Computed values

Calculations on TiBiO3 in R-3 with optB88-vdW (remark: doubtful: it includes the strain energy of another functional's geometry) yield an energy of formation of -2.43 eV per atom.
With PBE, we obtain for TaZr2NbSi4 in No. 47 a volume of 17.0 Å³ per atom.
Calculations on zinc-blende AlAs in F-43m with GW (G0W0@LDA) yield a computed smallest direct gap of 2.585 eV. When it is measured, the smallest direct gap is 3.03 eV (zincblende, 300 K, excitonic gap, photoluminescence).
Calculations on Ca2ScVO6 in No. 87 (under biaxial strain of -1% in the (001) plane) with SevenNet-0 (machine-learned potential) yield a volume of 11.7 Å³ per atom.
Calculations on IrPt2TiSi4 in No. 6 with PBE yield a density of 10.06 g/cm³, a mean distance to the nearest neighbour of 2.454 Å, a lattice constant a of 5.531 Å, a lattice constant b of 3.557 Å, a lattice constant c of 6.227 Å and a β of the conventional cell of 90.51 °.
Calculations on Na2CO3 in C2/m (+2% uniaxial strain along [001]) with HSE06@PBE yield a computed band gap of 5.81 eV.
Calculations on Li3Cr2O5 in Cm with r2SCAN yield a net moment of 0.50 μB per atom.
Calculations on La2YAlO6 in No. 148 with PBE yield an energy of formation of -3.34 eV per atom.
Calculations on hcp Pt in No. 194 with r2SCAN yield a lattice constant a of 2.734 Å, a lattice constant c of 4.760 Å, a density of 21.03 g/cm³ and a mean distance to the nearest neighbour of 2.734 Å. Experiment gives Pt (Fm-3m) a density of 21.45 g/cm³ (pure).
Calculations on ScAlO3 in No. 161 (uniaxial [0001] strain of -2.4%) with PBEsol yield a volume of 9.6 Å³ per atom. When unstrained ScAlO3 (Pnma) is measured, the volume is 9.30 Å³/atom (283 K, diffraction).
With r2SCAN, we obtain for a sheet of Sn2SbPCl2 (on the lattice of Sn2AsPCl2) a mean distance to the nearest neighbour of 2.423 Å, a height between the outermost atoms of 3.795 Å and a mean distance from the Sb site to its 3 nearest neighbours of 2.768 Å.
With r2SCAN+rVV10, we obtain for FePtPdNi in No. 10 (uniaxial [100] strain of +3%) a net moment of 1.20 μB per atom.
With PBEsol, we obtain for Li3V3S5Se in No. 8 (under biaxial strain of -0.75% in the (001) plane) a computed band gap of 0.00 eV.
Calculations on BiNbN2Cl2 in No. 65 with SevenNet-l3i5 (machine-learned potential) yield a volume of 19.2 Å³ per atom.
With PET-MAD-S 1.6 (machine-learned potential), we obtain for TaSiC2 in P63mc an elastic constant C44 of 76.81 GPa.
Calculations on InAgO in No. 123 with SevenNet-0 (machine-learned potential) (remark: doubtful: it relaxed to a cell whose proportions differ from the given one's by over 8%) yield a volume of 17.3 Å³ per atom.